Calculated properties

We ran vdW-DF2 on orthorhombic PdSr (Cmcm) and found that its average volume per atom is 29.5 Å³/atom. We ran PET-OMat-S (machine-learned potential) on hexagonal CdYGe (P63/mmc) and found that its average volume per atom is 22.5 Å³/atom. When rock-salt CdTe (Fm-3m) is calculated with r²SCAN, the average volume per atom is 28.2 Å³/atom. In the lab, CdTe (F-43m) shows a volume of 34.01 Å³/atom (diffraction). We ran PET-OMAD-S (machine-learned potential) on perovskite MgKF3 (Pm-3m) (biaxially strained by +1.6% in the (001) plane) and found that its average volume per atom is 13.0 Å³/atom. Experimentally, unstrained MgKF3 (Pm-3m) has a volume of 12.70 Å³/atom (diffraction). We ran GGA-PBEsol on cubic Na8S3O (Pm-3m) and found that its average volume per atom is 20.7 Å³/atom. We ran LDA on tetragonal MgGeN2 (I-42d) and found that its average volume per atom is 11.5 Å³/atom. We ran GGA-PBEsol on gray tin (Sn) (uniaxially strained by +1% along [111]) and found that its average volume per atom is 35.1 Å³/atom. As measured, unstrained Sn (Fd-3m) has a volume of 34.19 Å³/atom (diffraction). We ran TPSS on CaCl2-type CaBr2 and found that its average volume per atom is 34.3 Å³/atom. When it is measured, the volume is 32.74 Å³/atom (diffraction). We ran PET-OMAD-S (machine-learned potential) on B2 AlNi (Pm-3m) (7.5 GPa) and found that its average volume per atom is 11.2 Å³/atom. Experiment gives AlNi (Pm-3m) at ambient pressure a volume of 11.96 Å³/atom (diffraction). When BN (P-6m2) (at 3 GPa) is calculated with GFN1-xTB (tight binding), the average volume per atom is 8.2 Å³/atom. In experiments on BN (F-43m) at ambient pressure, the volume is 5.91 Å³/atom (diffraction). We ran GGA-PBE on orthorhombic SnGe (Pmma) and found that its average volume per atom is 30.4 Å³/atom. We ran SevenNet-l3i5 (machine-learned potential) on rhombohedral GaInN2 (R-3m) (uniaxially strained by +3% along [0001]) and found that its average volume per atom is 11.6 Å³/atom.